DFT results

We ran r2SCAN on Sn3SeS2 (space group P2_1/c, #14) and found that its D_calc is 5.21 g/cc, its energy relative to competing phases is 3 meV per atom and its E_coh per atom is 3.51 eV/atom.
When NaCuTe (space group P4/nmm, #129) is calculated with HSE06, the cell volume per atom is 23.0 Å^3/atom. Measurements on it find a volume of 22.73 Å³/atom (diffraction).